First-principles data

Ge2Si3 in C2/m was studied in GFN1-xTB (tight binding), where its calculated smallest direct gap equals 0.500 eV.
Within LDA, NbAlB4 (niobium aluminum boride) in #47 (biaxial ε∥ = +1.2%, (100) plane) is found to have a density of states within about 0.2 eV of the Fermi level of 0.229 states/eV per atom.
Within PBE, HfZrSiGe in #25 is found to have a volume of 18.6 Å³ per atom.
Within PBE, Zr3GeO8 in #71 is found to have a volume of 12.3 Å³ per atom. Experiment gives Zr3GeO8 (I-42m) a volume of 10.91 Å³/atom (diffraction).
InScO3 (indium scandium oxide) in #194 was studied in PBE, where its static permittivity equals 16.8.
Within PBEsol+D3(BJ), CdAlS2Cl in #10 is found to have a volume of 21.4 Å³ per atom.
Rb3Lu2P3 in R-3m was studied in PBEsol, where its density equals 3.653 g/cm³, its mean distance to the nearest neighbour equals 2.923 Å, its lattice constant a equals 8.627 Å, its lattice constant c equals 14.80 Å and its mean distance from the Lu site to its 3 nearest neighbours equals 2.574 Å.
the Ti-Ta-Co-Al compound TiTaCoAl3 in #38 was studied in PBEsol, where its energy of formation equals -0.31 eV per atom.
Within PBE, BiTiO3 (bismuth titanium oxide) in #221 (6 GPa) is found to have a density of states within about 0.2 eV of the Fermi level of 0.463 states/eV per atom.
WMoN2 (tungsten molybdenum nitride) in #44 (+2.4% strain along the [010] axis, no transverse cell relaxation) was studied in PBEsol, where its calculated band gap equals 0.00 eV.
Within PBE, InSc2AlN4 in P2/m is found to have a static permittivity of 63.1.
Within vdW-DF-cx, ZrSiC2 in #186 is found to have a mean electron mass of 0.46 electron masses.